Benchmark for NaCl-type TbBi

Volume. Calculations give 31.21 Å³/atom with r2SCAN+rVV10. Experiment gives 30.96 Å³/atom (diffraction).

Thermal expansion at 300 K. Calculations give 11.6 10⁻⁶/K with GGA-PBEsol and 11 10⁻⁶/K with PBEsol, quasi-harmonic to first order. Measurements give 9.8 10⁻⁶/K (300 K).